Ti3TaNb2W3Al3 (space group Imm2), +2% biaxial strain in the (001) plane
functional: HSE06
volume: 16.6 Å3/atom

AgInI₄ (space group I4̄), under an applied pressure of 3 GPa
functional: HISS+SOC
volume: 35.4 Å3/atom

Mg₂PbSiAs₄ (space group I4̄)
functional: CAM-B3LYP
volume: 26.0 Å3/atom

ZrFe2Ga (space group Fm-3m)
functional: MS2
volume: 13.4 Å3/atom

TaNb₂C₃ (space group P4/nmm)
functional: PBEsol
volume: 11.0 Å3/atom

HfAuPtZn (space group F4̄3m)
functional: r²SCAN+SOC
volume: 16.8 Å3/atom

beta-Sn (space group I41/amd), -1% uniaxial strain along [001]
functional: SCAN
volume: 27.3 Å3/atom
experimental value: unstrained Sn (I41/amd): volume = 27.06 Å³/atom (298 K, diffraction)

InGa2N3 (space group Imm2), +1% biaxial strain in the (100) plane
functional: r2SCAN
volume: 12.9 Å3/atom